Computed values

caesium iodide, thin (001)-oriented layer, thickness ~8 Å, Rb replacing the outermost Cs atoms by GGA-PBE => VBM depth below vacuum 5.6 eV
cadmium(II) selenide (Fm-3m, #225) by GGA-PBE (remark: doubtful) => mean density of states in a window of roughly ±0.4 eV centred on EF 0.170 states/eV per atom
In2GaAl2P5 (indium gallium aluminum phosphide) (Cm, #8), (010) facet, d_slab = 7.9 Å by HSE06@PBE => conduction band minimum below the vacuum level 3.8 eV
HfZrTi2NbN5 (Imm2, #44) by r²SCAN => average volume per atom 11 Å^3/atom
BaCd2P2 (P-3m1) by r²SCAN => calculated maximum bandgap in the neighbourhood of the Fermi energy 1.123 eV, calculated ε(lowest unoccupied) − ε(highest occupied) 1.123 eV; vs observed: band gap = 1.46 eV (powder, photoluminescence)
CsRbI2 (R-3m), (11-20) surface, 5.4 Å film by HSE06@PBE => conduction band minimum below the vacuum level 1.5 eV
HgSO4 (Pmn21), (100) surface, 6.6 Å film by HSEsol => VBM depth below vacuum 8.7 eV
AuIn4 (C2/m), (100) surface, 9.1 Å film by GGA-PBEsol => mean density of states in a window of roughly ±0.2 eV centred on EF 0.318 states/eV per atom
titanium(IV) oxide (P6_222, #180) by r²SCAN => unit-cell parameter a 5.710 Å, c-axis lattice parameter 6.274 Å, D_calc 2.245 g/cm³, average nearest-neighbor distance 1.808 Å, shortest interatomic contact 1.808 Å; vs observed: TiO2 (rutile, P42/mnm): density = 4.2 g/cm³
L12 Ni3Pt (Pm-3m) by LAK (remark: doubtful: it includes the strain energy of another functional's geometry) => mixing enthalpy (reference states: Ni and Pt, both in space group Fm-3m) -139.2 meV atom⁻¹
tsumgallite (HGaO2), (010) facet, d_slab = 7.4 Å by GGA-PBEsol => slab thickness d between the centres of the outermost atoms 6.401 Å, shortest interatomic contact 1.018 Å
SnCuO2 (P4mm) by PBE+D3(BJ) => unit-cell parameter a 3.859 Å, c-axis lattice parameter 4.043 Å
InGaO3 (indium gallium oxide) (R3c, #161), neutral vacant gallium site, calculated in a cell of 40 atoms by r²SCAN => net spin magnetic moment per cell 3 Bohr magnetons, largest local spin magnetic moment μ_spin 0.522 Bohr magnetons
rock-salt ZrN (Fm-3m), (001) surface, 9.1 Å film by revPBE => mean density of states in a window of roughly ±0.2 eV centred on EF 0.451 states/eV per atom
Zr2TiSnN4Cl4 (Fmm2, #42) by DFT-LDA => average volume per atom 18 Å^3/atom
rutile-type zirconium(IV) oxide (P4_2/mnm, #136), nitrogen substitutional on oxygen, on 1 of 16 sublattice sites by r2SCAN+D3(BJ) => net spin magnetic moment per cell 1 Bohr magnetons, largest local spin magnetic moment μ_spin 0.655 Bohr magnetons
Y4Hf3ZrO14 (yttrium hafnium zirconium oxide) (R-3m, #166) by GGA-PBE => calculated band gap 3.2 eV
alpha-ThSi2-type LaSi2 (I41/amd), Ge substituting for Si, 1 in 20 by GGA-PBE => mean density of states in a window of roughly ±0.4 eV centred on EF 0.496 states/eV per atom
Hf2W2C3 (R-3m), neutral C-on-Hf antisite, 28-atom cell, from the pure elements by SevenNet-0 (machine-learned potential) => defect formation enthalpy ΔHf 3.0 eV
Hf6TaWC8 (hafnium tantalum tungsten carbide) (I4/mmm, #139) by r²SCAN => mean density of states in a window of roughly ±0.4 eV centred on EF 0.230 states/eV per atom, mixing energy relative to Hf3TaC4 and Hf3WC4 in the P4/mmm structure -3.495 meV atom⁻¹
CoSBr (Pmmn), sheet, 2 layers by r²SCAN => conduction band minimum below the vacuum level 5.8 eV
Zn2SeTe (Pmn2_1, #31), (100) facet, d_slab = 8.3 Å by GGA-PBE (remark: doubtful: it includes the strain energy of another functional's geometry) => surface formation energy 0.2 J/m2
palladium diselenide (Pa-3, #205), neutral palladium on the selenium site, calculated in a cell of 24 atoms by r²SCAN => mean radial displacement of the defect's first coordination shell (positive outward) 0.040 Å, largest host-atom relaxation distance 0.154 Å
cuprostibite (dicopper antimonide), neutral vacant antimony site, 24-atom host supercell, Sb-rich regime by r²SCAN => defect formation enthalpy ΔHf 1.7 eV
K2PdBr3Cl (Amm2, #38) by GGA-PBEsol => highest Γ-point phonon frequency of the simulation cell 308.3 cm^-1, mixing energy relative to K2PdBr4 and K2PdCl4 in the P4/mmm structure 0.984 meV atom⁻¹
alpha-stannous sulfide, (010) facet, d_slab = 4.0 Å by PBE+rVV10L (remark: doubtful: it includes the strain energy of another functional's geometry) => surface formation energy 0.4 J/m2
rhombohedral graphite (carbon) (R-3m, #166) by rev-vdW-DF2 => unit-cell parameter a 2.465 Å, c-axis lattice parameter 9.892 Å, D_calc 2.299 g/cm³, average nearest-neighbor distance 1.423 Å, mean layer spacing 3.297 Å; vs observed: a = 2.46, c = 10.1 Å (graphite, rhombohedral (β)); C (phase not stated): density = 3.51 g/cm³
Sn2S3Te (P3m1, #156), antimony substitutional on tellurium, on 1 of 4 sublattice sites by AM05 => mean density of states in a window of roughly ±0.4 eV centred on EF 0.261 states/eV per atom
MgCdZn2O4 (magnesium cadmium zinc oxide) (Pm, #6) by GGA-PBE => unit-cell parameter a 4.728 Å, lattice constant b 3.341 Å, c-axis lattice parameter 6.741 Å, conventional unit-cell parameter β 90.03 degrees
Li2RhPtGa4 intermetallic (R-3m, #166), tin substitutional on gallium (14-fold site), +2% (0001) biaxial strain ({111} of the parent cubic lattice), 1 out of 16 replaced by GGA-PBEsol => mean density of states in a window of roughly ±0.4 eV centred on EF 0.317 states/eV per atom
TaNbC2 (P-6m2), P substituting for C, 12.5% P by GGA-PBE => unit-cell parameter a 3.160 Å, c-axis lattice parameter 5.484 Å, average distance from the impurity site to the 6 nearest atoms 2.434 Å, relative variation of the volume per atom 5.750 %
Nb4TiN5 (I4/mmm), (110) surface, 8.8 Å film by r²SCAN => mean density of states in a window of roughly ±0.2 eV centred on EF 0.439 states/eV per atom